First-principles data

r2SCAN gives NbIr (No. 123) a frequency of the lowest Γ-point optical mode (negative values denote imaginary frequencies) of 146.4 cm⁻¹. SevenNet-l3i5 (machine-learned potential) gives AgHg2InSe4 (No. 121) a frequency of the lowest Γ-point optical mode (negative values denote imaginary frequencies) of 22.80 cm⁻¹. r2SCAN predicts that BaIn2Ga2 (No. 139) (P = 4 GPa) has a frequency of the lowest Γ-point optical mode (negative values denote imaginary frequencies) of 51.93 cm⁻¹. PET-MAD-S 1.6 (machine-learned potential) predicts that Cd2SnGeAs4 (No. 121) has a frequency of the lowest Γ-point optical mode (negative values denote imaginary frequencies) of 53.83 cm⁻¹, a directionally averaged lattice thermal conductivity κL at room temperature of 8.539 W/(m·K), a phonon thermal conductivity perpendicular to the c-axis at room temperature of 9.062 W/(m·K), a lattice contribution to the c-axis thermal conductivity at room temperature of 7.493 W/(m·K) and a directionally averaged lattice thermal conductivity at room temperature without isotope scattering of 8.698 W/(m·K). HSE12s predicts that ZrIr2Zn (No. 123) (-1.5% biaxial strain parallel to (110)) has a frequency of the lowest Γ-point optical mode (negative values denote imaginary frequencies) of 133.3 cm⁻¹. When unstrained Si3N4 (P63/m) is measured, the thermal conductivity is 69 W/(m K) (in the basal plane, 300 K). When unstrained Si3N4 (phase not stated) is measured, the thermal conductivity is 30 W/(m K) (ceramic, dense). When unstrained Si3N4 (β, P63/m) is measured, the thermal conductivity is 180 W/(m K) (single crystal, along c, single grain within a sintered ceramic, thermoreflectance microscopy). r2SCAN gives gamma-Si3N4 (No. 227) ([001] axis strained uniaxially by +0.8%) a frequency of the lowest Γ-point optical mode (negative values denote imaginary frequencies) of 314.4 cm⁻¹, a directionally averaged lattice thermal conductivity κL at room temperature of 113.6 W/(m·K), a phonon thermal conductivity perpendicular to the c-axis at room temperature of 114.1 W/(m·K), a lattice contribution to the c-axis thermal conductivity at room temperature of 112.6 W/(m·K) and a directionally averaged lattice thermal conductivity at room temperature without isotope scattering of 116.9 W/(m·K). SevenNet-0 (machine-learned potential) gives Al2ZnGeO6 (No. 146) a frequency of the lowest Γ-point optical mode (negative values denote imaginary frequencies) of 123.5 cm⁻¹. PBEsol gives cubic Mn2RuSn (No. 216) (in the Mn2FeSn lattice) (remark: doubtful) a frequency of the lowest Γ-point optical mode (negative values denote imaginary frequencies) of 232.5 cm⁻¹. r2SCAN+D3(BJ) gives 2H-NbS2 (No. 194) (-1.2% biaxial strain parallel to (0001)) a frequency of the lowest Γ-point optical mode (negative values denote imaginary frequencies) of 34.17 cm⁻¹. LDA predicts that BeC2 (No. 136) has a frequency of the lowest Γ-point optical mode (negative values denote imaginary frequencies) of -428.7 cm⁻¹. r2SCAN predicts that Al2S3 (No. 12) has a frequency of the lowest Γ-point optical mode (negative values denote imaginary frequencies) of 83.54 cm⁻¹, a directionally averaged lattice thermal conductivity κL at room temperature of 2.071 W/(m·K) and a directionally averaged lattice thermal conductivity at room temperature without isotope scattering of 2.073 W/(m·K). HSE06 gives Co2SbAsS2 (No. 4) ([001] axis strained uniaxially by +2%) a frequency of the lowest Γ-point optical mode (negative values denote imaginary frequencies) of 131.1 cm⁻¹. PET-OMat-S (machine-learned potential) predicts that LuSc3O6 (R-3) has a frequency of the lowest Γ-point optical mode (negative values denote imaginary frequencies) of 114.9 cm⁻¹, a directionally averaged lattice thermal conductivity κL at room temperature of 6.768 W/(m·K), a phonon thermal conductivity perpendicular to the c-axis at room temperature of 7.653 W/(m·K), a lattice contribution to the c-axis thermal conductivity at room temperature of 4.998 W/(m·K) and a directionally averaged lattice thermal conductivity at room temperature without isotope scattering of 6.770 W/(m·K). r2SCAN predicts that V2CPb (No. 194) (in the V2CSn lattice) has a frequency of the lowest Γ-point optical mode (negative values denote imaginary frequencies) of 53.52 cm⁻¹. PBEsol gives CsAlSe3 (Cc) a frequency of the lowest Γ-point optical mode (negative values denote imaginary frequencies) of 21.27 cm⁻¹, a mean high-frequency relative permittivity of 4.641 and a long-wavelength refractive index n∞ averaged over polarisation directions of 2.154. PBEsol gives BeCd3S4 (No. 215) (ε_biax = +1% in the (001) plane, all other strains zero) a frequency of the lowest Γ-point optical mode (negative values denote imaginary frequencies) of 57.15 cm⁻¹, a mean high-frequency relative permittivity of 6.151, a long-wavelength refractive index n∞ averaged over polarisation directions of 2.480 and an optical birefringence (extraordinary minus ordinary) of -0.006.